CSe<sub>2</sub> (Pa-3, No. 205) by LDA -> V/N 25.8 Å^3/atom
KSe3 (C2) by mBEEF -> V/N 37.2 Å^3/atom
Ti<sub>2</sub>SnN (P6<sub>3</sub>/mmc, No. 194), (0001) in-plane biaxial strain of -1% by N12 -> V/N 13.9 Å^3/atom
SrBi<sub>2</sub>S<sub>4</sub> (R3m, No. 160) by rev-vdW-DF2 -> V/N 26.1 Å^3/atom
Pd<sub>3</sub>AuSn<sub>6</sub> (R-3m, No. 166) by HSE06 -> V/N 22.1 Å^3/atom
D022 VPt<sub>3</sub> (I4/mmm, No. 139), (100) in-plane biaxial strain of +1.5% by PBEsol -> V/N 14.6 Å^3/atom; vs experimental value: unstrained VPt3 (I4/mmm): volume = 14.58 Å³/atom (diffraction)
In<sub>7</sub>Pb<sub>5</sub> (Pmm2, No. 25), (001) in-plane biaxial strain of +0.75% by r2SCAN+SOC -> V/N 28.8 Å^3/atom
Y<sub>4</sub>Hf<sub>2</sub>As<sub>5</sub>P (Cm, No. 8), +1.2% [010] uniaxial strain by r2SCAN -> V/N 22.5 Å^3/atom
MnPt<sub>7</sub> (I4/mmm, No. 139), +1% [110] uniaxial strain by r2SCAN -> V/N 15.2 Å^3/atom
Ga<sub>3</sub>Al<sub>2</sub>P<sub>4</sub>Sb (Imm2, No. 44), (001) in-plane biaxial strain of +4.5% by r2SCAN -> V/N 22.9 Å^3/atom
C<sub>6</sub>H<sub>14</sub>Fe<sub>2</sub>N<sub>4</sub>O<sub>4</sub>Te<sub>2</sub> (P-1, No. 2) by r2SCAN+D3(BJ) -> V/N 11.7 Å^3/atom
Mg<sub>3</sub>LuSc<sub>2</sub>N<sub>3</sub>O<sub>3</sub> (C2/m, No. 12) by r2SCAN -> V/N 11.0 Å^3/atom
BaSrHfS<sub>4</sub> (Cmmm, No. 65), (001) in-plane biaxial strain of -0.5% by r2SCAN -> V/N 26.6 Å^3/atom
La<sub>3</sub>Cu (P4/mmm, No. 123) by r2SCAN -> V/N 30.7 Å^3/atom
Y<sub>4</sub>CoCuPd (P2/m, No. 10) by HSE06 -> V/N 22.8 Å^3/atom
Y<sub>4</sub>Ag<sub>4</sub>Se<sub>3</sub>STe<sub>4</sub> (Pm, No. 6) by r2SCAN -> V/N 26.9 Å^3/atom
Rb<sub>2</sub>Si<sub>2</sub>Se<sub>5</sub> (C2/c, No. 15), (001) in-plane biaxial strain of -3.6% by PET-OMat-S (machine-learned potential) -> V/N 34.1 Å^3/atom
Cu<sub>2</sub>HgSnSe<sub>2</sub>Te<sub>2</sub> (P1, No. 1), P1 chemical order, 67% hetero-pairs by r2SCAN -> V/N 27.4 Å^3/atom
Mn<sub>4</sub>Fe<sub>2</sub>GeSi (P-4m2, No. 115), (001) in-plane biaxial strain of -3.6% by MACE-MPA-0 (machine-learned potential) -> V/N 11.1 Å^3/atom
Ru<sub>6</sub>Al<sub>5</sub>Sn (Cmmm, No. 65) by PBEsol -> V/N 13.7 Å^3/atom
W<sub>2</sub>ZrS<sub>5</sub>Te (P3m1, No. 156) by GFN1-xTB (tight binding) (remark: doubtful: it relaxed to a cell whose proportions differ from the given one's by over 8%) -> V/N 18.6 Å^3/atom
Al6PSb5 (Pmmm), at 4.5 GPa by PET-OMat-S (machine-learned potential) -> V/N 20.0 Å^3/atom
RuCu2Al3 (P-3m1) by BEEF-vdW -> V/N 13.5 Å^3/atom
Ta<sub>3</sub>Nb<sub>4</sub> (R3m, No. 160) by PBEsol -> V/N 17.6 Å^3/atom